Simulation summary

Within DFT (LDA), ScGe in Fm-3m is found to have a volume per atom of 19.6 Å^3/atom.
Within DFT (LDA), TaC in F-43m is found to have a volume per atom of 13.4 Å^3/atom. When TaC (Fm-3m) is measured, the volume is 11.04 Å³/atom (diffraction).
Within DFT-PBEsol, Sn₂GeSi in P-4m2 (-0.5% (001) biaxial strain) is found to have a volume per atom of 27.6 Å^3/atom.
Within DFT-PBEsol, Pb₃V in Pm-3n is found to have a volume per atom of 25.6 Å^3/atom.
Within RPBE, Co₄Zr₄Sb₃As in P-43m is found to have a volume per atom of 18.8 Å^3/atom.
Nb₄W₃ in R3m was studied in DFT-PBEsol, where its volume per atom equals 17.1 Å^3/atom.
Cu₂Sn₃CdO₆ in P4mm (-1.5% (001) biaxial strain) was studied in PBE+D3(BJ), where its volume per atom equals 14.6 Å^3/atom.
LiCsTe₂ in P6₃/mmc (1.5 GPa) was studied in DFT-PBE, where its volume per atom equals 37.6 Å^3/atom.
ScLaBiAlO6 in R3 was studied in CHGNet 0.3.0 (machine-learned potential), where its volume per atom equals 12.4 Å^3/atom.
PdO8ICl in R3 was studied in DFT (LDA), where its volume per atom equals 13.3 Å^3/atom.
Within WC, Cs₂FBr in Fm-3m is found to have a volume per atom of 31.6 Å^3/atom.
Sn₃InAu in Cc (uniaxial strain ε = -0.5% along [001]) was studied in DFT-r2SCAN, where its volume per atom equals 25.2 Å^3/atom.
Within DFT (LDA), ZnMnCdSe₃ in Imm2 (remark: not the ground state) is found to have a volume per atom of 24.6 Å^3/atom.
AlGa₃P₄ in Cm was studied in SevenNet-0 (machine-learned potential), where its volume per atom equals 20.9 Å^3/atom.
Within DFT-PBEsol, Au2AgIn in P3m1 is found to have a volume per atom of 18.2 Å^3/atom.
MoW₃S₁₂ in P4/mmm was studied in DFT-PBE, where its volume per atom equals 25.5 Å^3/atom.
ZrGeO₄ in P-4m2 was studied in SevenNet-l3i5 (machine-learned potential), where its volume per atom equals 11.2 Å^3/atom. Measurements on ZrGeO4 (I41/a) find a volume of 10.41 Å³/atom (diffraction).
Within DFT-r2SCAN, In4AlSb5 in R3m is found to have a volume per atom of 34.0 Å^3/atom.
hexagonal LaCl₃ was studied in PET-MAD-S 1.6 (machine-learned potential), where its volume per atom equals 26.9 Å^3/atom.
ZrGe3Si2N8 in Pm was studied in DFT-PBE, where its volume per atom equals 12.8 Å^3/atom.
Within DFT-PBE, Ge₂Bi₂Te₅ in Cm (+3% (010) biaxial strain) is found to have a volume per atom of 35.5 Å^3/atom.
Within DFT-PBE, In₂S₃ in R-3c (+2.4% (0001) biaxial strain) is found to have a volume per atom of 23.5 Å^3/atom. As measured, unstrained In2S3 (R-3c) has a volume of 21.83 Å³/atom (diffraction).
HfSnSi2O8 in Pmmm was studied in DFT-PBEsol, where its volume per atom equals 10.0 Å^3/atom.
Mo₂W₃ in Fmmm (-1% (001) biaxial strain) was studied in DFT-PBE, where its volume per atom equals 15.9 Å^3/atom.
Within PET-OMat-S (machine-learned potential), Ti₃NbSi₂Ge₂ in Pmmm (uniaxial strain ε = +1.5% along [010]) is found to have a volume per atom of 15.9 Å^3/atom.
TaWMo2Se8 in P3m1 (+1% biaxial strain in the (0001) plane) was studied in PBE+D3(BJ), where its volume per atom equals 20.5 Å^3/atom.
FeAl in Pm-3m (at 2.5 GPa) was studied in DFT-PBEsol, where its volume per atom equals 11.4 Å^3/atom. Measurements on FeAl (Pm-3m) at ambient pressure find a volume of 12.32 Å³/atom (diffraction).
WMoS4 in P-6m2 (-3% biaxial strain in the (0001) plane) was studied in PBE+D3(BJ), where its volume per atom equals 16.5 Å^3/atom.
Within DFT-r2SCAN, Rb2WCl6 in Fm-3m (at 1.5 GPa) is found to have a volume per atom of 25.5 Å^3/atom. In the lab, Rb2WCl6 (Fm-3m) at ambient pressure shows a volume of 27.42 Å³/atom (293 K, diffraction).
Within DFT (LDA), GaBSb2 in C2/m is found to have a volume per atom of 19.3 Å^3/atom.
NaRb₂SbCl₆ in Fm-3m was studied in DFT-PBEsol, where its volume per atom equals 30.0 Å^3/atom.
NbTaC₂ in P-6 (+2.4% (0001) biaxial strain) was studied in DFT-PBEsol, where its volume per atom equals 12.3 Å^3/atom.